Q: What does SevenNet-l3i5 (machine-learned potential) give for Mg1 Mn2 Te3 (space group No. 164)?
A: The lowest optical phonon at the zone centre (negative if imaginary) is 25.90 cm⁻¹.

Task: estimate the PBE+U result for Ge5 Mn3 Na2 O14 (space group No. 2).
Answer: magnetic moment 0.21 μB/atom

Q: What does r2SCAN meta-GGA give for F2 H1 Na1 (space group No. 166) (-3.6% uniaxial strain along [0001])?
A: The energy relative to the unstrained cell is 3.546 meV/atom and the uniaxial stress, positive in tension is -2.769 GPa.

Task: estimate the r2SCAN meta-GGA result for Al8 As7 Sb1 (space group No. 6) (+1.2% uniaxial strain along [010]).
Answer: hole mass (harmonic mean over directions) 0.329 m_e, energy relative to the unstrained cell 1.160 meV/atom and uniaxial stress, positive in tension 1.321 GPa

Q: What does r²SCAN+rVV10 give for β-NaFeO2-type LiInSe2 (-2% biaxial strain in the (010) plane)?
A: The hole mass (harmonic mean over directions) is 0.525 m_e, the energy relative to the unstrained cell is 3.701 meV/atom and the mean in-plane stress, positive in tension is -1.090 GPa.

Q: What does DFT (PBE) give for rocksalt BaS?
A: The Poisson's ratio (Hill average) is 0.250, the longitudinal speed of sound in a polycrystal is 4.223 km/s, the transverse speed of sound in a polycrystal is 2.438 km/s and the elastic Debye temperature is 249.6 K.

Task: estimate the DFT (PBE) result for Ga3 N1 P2 (space group No. 9) (-0.8% uniaxial strain along [010]).
Answer: longest distance from P to its first shell of neighbours 2.411 Å and mean transverse strain 0.193 %

Task: estimate the r2SCAN meta-GGA result for Al2 P1 Sb1 (space group No. 156) (-1.5% uniaxial strain along [11-20]).
Answer: volume 24.5 Å³/atom

Task: estimate the LAK result for Mo3NbS8 (space group Pmm2).
Answer: theoretical band gap 0.00 eV

Task: estimate the PBE+D3(BJ) result for Ca4PSbO (space group I4mm) (-0.8% biaxial strain in the (001) plane).
Answer: theoretical smallest direct gap 1.287 eV

Q: What does PET-OMat-S (machine-learned potential) give for t-PtBi2 (-4.5% biaxial strain in the (0001) plane, other dimensions held)?
A: The energy relative to the unstrained cell is 47.95 meV/atom and the mean in-plane stress, positive in tension is -6.870 GPa.

Q: What does revTPSS give for Cd1 P4 (space group No. 14)?
A: The theoretical band gap is 0.46 eV.
Measurements on Cd1 P4 (P21/c) find a band gap of 0.91 eV.

Q: What does HSEsol give for InGaCdO4 (space group R3m) (on the lattice of InGaZnO4)?
A: The theoretical smallest direct gap is 2.412 eV.

Task: estimate the DFT (PBEsol) result for B2 Co1 Mn1 (space group No. 119).
Answer: density of states within about 0.2 eV of the Fermi level 0.622 states/eV per atom, spin polarisation near the Fermi level 35.27 % and largest spin moment on one atom 1.420 μB

Q: What does HSE06@PBE give for an ultrathin sheet of Cl2 Zn1 (-2% biaxial strain in its plane)?
A: The theoretical band gap is 6.06 eV.

Q: What does DFT (PBE) give for As1 Ga4 N3 (space group No. 8)?
A: The density is 5.697 g/cm³, the mean distance to the nearest neighbour is 2.047 Å, the lattice constant a is 12.79 Å, the lattice constant b is 3.392 Å, the lattice constant c is 5.993 Å and the β of the conventional cell is 117.4 °.

Q: What does DFT (PBE) give for N3 Ru2 Zr1 (space group No. 139)?
A: The magnetic moment is 0.21 μB/atom.

Q: What does DFT (PBEsol) give for BiAsO4 (space group I-4) (at 1 GPa) (remark: without LO-TO splitting)?
A: The highest zone-center phonon is 805 cm-1.

Task: estimate the MACE-MPA-0 (machine-learned potential) result for WCrAlC (space group P63mc) (remark: without LO-TO splitting).
Answer: highest zone-center phonon 529 cm-1

Q: What does r²SCAN+rVV10 give for In6PAs2Sb3 (space group Cm) (-0.5% biaxial strain in the (100) plane)?
A: The theoretical band gap is 0.00 eV.

Task: estimate the optB86b-vdW result for Ca2 O6 Ti1 Zr1 (space group No. 87) (remark: doubtful).
Answer: hole mass (harmonic mean over directions) 0.737 m_e

Q: What does vdW-DF-cx give for Ba1 Se3 (space group No. 113) (+0.75% biaxial strain in the (001) plane)?
A: The volume is 27.6 Å³/atom.
Experiment gives unstrained Ba1 Se3 (P-421m) a volume of 28.15 Å³/atom (diffraction).

Task: estimate the DFT (PBEsol) result for O6 Pb2 Sb1 V1 (space group No. 25).
Answer: lattice constant a 4.049 Å, lattice constant b 7.983 Å, lattice constant c 4.093 Å, density 8.574 g/cm³, mean distance to the nearest neighbour 2.038 Å and shortest distance from O to its first shell of neighbours 1.761 Å

Task: estimate the WC result for Cs2YAgF6 (space group Fm-3m) (+4.5% biaxial strain in the (110) plane, other dimensions held).
Answer: energy relative to the unstrained cell 21.00 meV/atom and mean in-plane stress, positive in tension 3.362 GPa